Computed values

TcCo3P2 in Pmn21 was studied in r²SCAN+rVV10, where its ρ_calc equals 8.31 g/cm^3, its crystal binding energy relative to isolated atoms equals 5.27 eV/atom and its density of states at the Fermi level equals 0.284 per eV per atom.

In experiments on Nb3Rh (Pm-3n), the volume is 16.73 Å³/atom (diffraction). Nb3Rh in Cmmm, no. 65 was studied in DFT-r2SCAN, where its average volume per atom equals 16.9 A^3/atom.